First-principles data

HfTaNbIr (F-43m); PET-OMAD-S (machine-learned potential); lowest zone-center optical phonon frequency (negative if imaginary): 129.4 cm^-1
tetragonal ordered MgSn0.5Ge0.5P2 (I-4); DFT-PBEsol; orientationally averaged electronic relative permittivity εr,∞: 9.621; polarization-averaged long-wavelength refractive index: 3.102
orthorhombic ordered In0.2Al0.8Sb (Imm2); TASK; calculated lowest direct bandgap: 1.989 eV
orthorhombic Ba2Cu2In (Immm); DFT (LDA); calculated bandgap energy: 0.00 eV
trigonal Pt3Pd2 (P-3m1); DFT (r2SCAN); volumetric mass density: 17.51 g/cm³; average nearest-neighbor distance ⟨dNN⟩: 2.755 angstrom; a-axis length: 2.755 angstrom; c-axis length: 11.51 angstrom; average nearest-neighbor distance at the 12-coordinate Pd site: 2.771 angstrom
hexagonal La2GaSi2Ge (P-6m2), in the La2GaAl2Ge lattice; DFT-PBEsol; ρ × λ parallel to the c axis: 19.52 10⁻¹⁶ Ω m²
monoclinic PbSnSSe (P2/m); hybrid DFT (HSE06); calculated bandgap energy: 0.15 eV
tetragonal Mg2NF (I41/amd), external pressure of 5 GPa; DFT-PBEsol; volume: 10.5 Å³/atom [experiment: Mg2NF (I41/amd) at ambient pressure: volume = 11.00 Å³/atom (diffraction)]
rhombohedral ordered GaP0.2As0.6Sb0.2 (R3m), [11-20] axis strained by +2.25%, remaining dimensions unchanged; DFT-PBEsol; lowest zone-center optical phonon frequency (negative if imaginary): 38.13 cm^-1
triclinic MgCdZnTe3 (P1); AM05; electron effective mass m*: 0.12 m0
L21 ScCu2Ga; BEEF-vdW; volume: 15.1 Å³/atom [experiment: volume = 14.59 Å³/atom (diffraction)]
rhombohedral Y2Sc2AlN5 (R3m), uniaxially strained by +2% along [1-100]; PET-OMAD-S+D3(BJ) (machine-learned potential); ΔE vs. the undeformed cell: 4.274 meV per atom; uniaxial tensile stress (negative in compression): 5.849 GPa